crystal & symmetry & case & functional & remark & calculated E_g [eV] & measured \\
\hline
WGeO4 & Pnna & -1% biaxial strain parallel to (010) & DFT-PBE & - & 1.27 & - \\
ordered Ge0.5Si0.5O2 & I41md & +1% uniaxial deformation along [110] & DFT-PBE & - & 3.07 & - \\
CrFeNi2 & Pmmm & - & AM05 & - & 0.00 & - \\
TaWSe4 & Pmmn & +1% uniaxial strain along [001] & DFT (LDA) & - & 0.00 & - \\
LiGe & Immm & - & DFT-PBEsol & - & 0.00 & - \\
ScMn6Sn4Ge2 & P6/mmm & - & SCAN & - & 0.00 & - \\
ScInGa2O6 & R3 & +3% biaxial strain in the (0001) plane & DFT-HSE06 & - & 3.64 & - \\
trigonal Se & P3221 & - & HSE06@PBE & - & 1.01 & band gap 1.79 eV (hexagonal (grey, metallic), 300 K) \\
ordered Sn0.5Ge2.5N4 & R-3m & - & DFT (LDA) & - & 1.00 & - \\
h-BN & P63/mmc & - & r2SCAN+rVV10 & - & 4.11 & band gap 6.0 eV (hexagonal (α-BN), approximate) \\
Mg4GeSiO8 & F-43m & - & PBE0 & - & 6.60 & - \\
BaSrZr2O6 & Pmm2 & +3% uniaxial strain along [001], other dimensions held & PBEsol0 & - & 5.58 & - \\
HfSe2 & - & two-dimensional crystal & DFT-r2SCAN & - & 1.03 & - \\
WMoS2Se2 & - & two-dimensional crystal, biaxially strained in plane by +1.5% & HSE06@PBE & - & 1.86 & - \\
Mo4PtNi3 & P4/mmm & - & DFT-PBE & - & 0.00 & - \\
LiGaO2 & R-3m & cell parameters taken from LiInO2 & PBE0@PBE & - & 4.39 & LiGaO2 (Pna21): optical gap 5.6 eV (at an unstated temperature, on a sample made by ion exchange) \\
Si3GeN4SeO & P1 & +0.75% biaxial strain parallel to (100) & PBE0@PBE & doubtful: the k-points may have missed a band edge, or a crossing of bands & 5.70 & - \\
MgHg3Zn2S6 & P3m1 & - & HSE06@PBE & - & 1.22 & - \\
GaAlBN3 & P3m1 & under 8 GPa & DFT-PBEsol & - & 2.83 & - \\
Ga3Al4P7 & R3m & R3m atomic arrangement with 43% mixed pairs & revPBE+D3(BJ) & - & 1.69 & - \\
Sc2Se2Te & - & sheet, +1.5% biaxial strain in its plane & BLYP & - & 0.79 & - \\
2H-GaS & - & [1-100] axis strained by +1.5%, remaining dimensions unchanged & HSE06@PBE & - & 2.17 & unstrained GaS (P63/mmc): band gap 2.4 eV (approximate) \\
VTiCN & R3m & +2% uniaxial strain along [1-100] & SCAN & - & 0.00 & - \\
Cd2Zn6S6TeSe & Pm & +2% biaxial strain parallel to (100) & HSE06@PBE & - & 1.49 & - \\
CaCdI4 & P2/m & - & HSE06@PBE & - & 3.19 & - \\
ZrTiS4 & P-4m2 & - & PBEsol+U & - & 0.36 & - \\
MoSSe & - & two-dimensional crystal & GFN1-xTB (tight binding) & - & 1.23 & - \\
Ta2O5 & Cmmm & -1% uniaxial deformation along [010] & DFT (LDA) & - & 1.93 & unstrained Ta2O5 (phase not stated): band gap 3.85 eV (crystalline) \\
Ag3VO4 & C2/c & -0.75% biaxial strain in the (001) plane & DFT-HSE06 & - & 2.06 & - \\
Ni6GaBi & Pmm2 & +4.5% biaxial strain parallel to (010) & DFT-PBE & - & 0.00 & - \\
SnSi2O6 & C2 & - & HSEsol & - & 5.01 & - \\
BaPbZrSnO6 & F-43m & - & DFT-PBE & - & 3.09 & - \\